PBEsol run on AsNbSi (No. 129), external pressure of 4 GPa finished: volume per atom = 15.5 Å^3/atom; vs measured: AsNbSi (P4/nmm) at ambient pressure: volume = 16.04 Å³/atom (diffraction)